monoclinic MoAu5 (space group P2/m, no. 10), under biaxial strain of -1.6% in the (001) plane by r2SCAN -> net spin moment 0.00 μB per atom
monoclinic C18H8N4O2 (space group P21/c, no. 14), at p = 4 GPa by HSE06+D3(BJ) -> volume 8.4 A^3/atom; vs measured: C18H8N4O2 (P21/c) at ambient pressure: volume 10.16 Å³/atom (296 K, diffraction)
monoclinic Ca3MgTe4O16 (space group C2, no. 5) by PBEsol -> average electron effective mass 0.43 m0
tetragonal Ag9Zn (space group P4/m, no. 83) by GFN1-xTB (tight binding) -> volume 18.9 A^3/atom
cubic Mn (manganese metal) (space group Pm-3n, no. 223) by PBEsol -> volume 10.5 A^3/atom; vs measured: Mn (I-43m): volume 12.20 Å³/atom (diffraction)
orthorhombic CuAgAl2Te4 (space group Aem2, no. 39) by PBEsol -> formation energy per atom -0.25 eV atom⁻¹
trigonal GaPbIO6 (space group P312, no. 149) by PBEsol -> θ_D from elastic constants 359.8 K
hexagonal Fe4SnC2Se (space group P-6m2, no. 187) by SevenNet-0 (machine-learned potential) -> lowest Γ-point phonon frequency excluding acoustic modes (imaginary reported as negative) -35.04 cm^-1
rhombohedral CoAg6 (space group R-3m, no. 166) by EAM (force field) (remark: without LO-TO splitting) -> highest optical phonon frequency at Γ 163 cm^-1
rhombohedral Co2AgGe4 (space group R-3m, no. 166) by OFR2 (remark: doubtful: it includes the strain energy of another functional's geometry) -> formation energy per atom -0.06 eV atom⁻¹
rhombohedral Sc3O (space group R-3c, no. 167) by r2SCAN -> density of states within about 0.2 eV of the Fermi energy 1.050 states/eV per atom
SnPtSSe3 (space group Pm) by BEEF-vdW -> bulk modulus B_0 20 GPa
hexagonal ordered In0.75Al0.25B2 (space group P6/mmm, no. 191) by PET-MAD-S 1.6 (machine-learned potential) (remark: without LO-TO splitting) -> highest optical phonon frequency at Γ 839 cm^-1
Hf2Sn3S4Se6 (space group P3m1), -1.5% biaxial strain in the (0001) plane by TASK -> hole effective mass (harmonic mean over directions) 0.322 m0
fluorite-type SiO2 (space group Fm-3m) by r2SCAN -> structural energy difference relative to the Pa-3 form 806.8 meV/atom
RbHg2InTe4 (space group I222) by LDA -> formation energy per atom -0.37 eV atom⁻¹
monoclinic Ga2AlP3 (space group Cm, no. 8), at p = 3 GPa by WC (remark: doubtful) -> average electron effective mass 0.27 m0
orthorhombic Mo3Ru3AgAl (space group Pmm2, no. 25), +3% shear, axes [010] and [001] by PBEsol -> density of states within about 0.2 eV of the Fermi energy 0.952 states/eV per atom, E(ε) − E(0) 1.977 meV/atom, shear stress 1.420 GPa
Hf5PbSe8 (space group C2/m), -2% biaxial strain in the (100) plane by r2SCAN+rVV10 -> calculated bandgap 0.00 eV
tetragonal Ba3Mg4La (space group P4/mmm, no. 123) by r2SCAN -> formation energy per atom -0.06 eV atom⁻¹
monoclinic PdIn (space group C2/m, no. 12) by PBEsol -> speed of sound (shear waves, polycrystal) 2.140 km/s, θ_D from elastic constants 271.4 K
tetragonal NbVRu4Zn2 (space group P4/mmm, no. 123), uniaxial strain ∥ [110]: -0.5% by optPBE-vdW -> volume 14.4 A^3/atom
TaRh2 (space group Cmmm), +1.5% biaxial strain in the (100) plane, other dimensions held by PBEsol -> density of states within about 0.2 eV of the Fermi energy 0.526 states/eV per atom, E(ε) − E(0) 11.68 meV/atom, direction-averaged in-plane stress σ_ip (positive for tension) 8.450 GPa
hexagonal CoNiMn2 (space group P-6m2, no. 187), constrained to the CoNiPt2 lattice by HSE06 -> density of states within about 0.2 eV of the Fermi energy 0.396 states/eV per atom, degree of spin polarisation around E_F -33.59 %, largest local magnetic moment (spin contribution) 4.150 μB